Calculated properties

rock-salt LaTe (space group Fm-3m) was studied in HSE06, where its a-axis lattice constant equals 6.456 Å. In experiments on it, a = 6.436 Å (diffraction).
Ba2B10O17 (space group P-1) was studied in revTPSS (remark: it relaxed far from the starting structure), where its a-axis lattice constant equals 6.761 Å, its unit cell dimension b equals 10.045 Å, its unit-cell edge length c equals 10.235 Å, its angle between the b and c axes equals 75.16 °, its beta equals 82.58 ° and its angle between the a and b axes equals 72.57 °.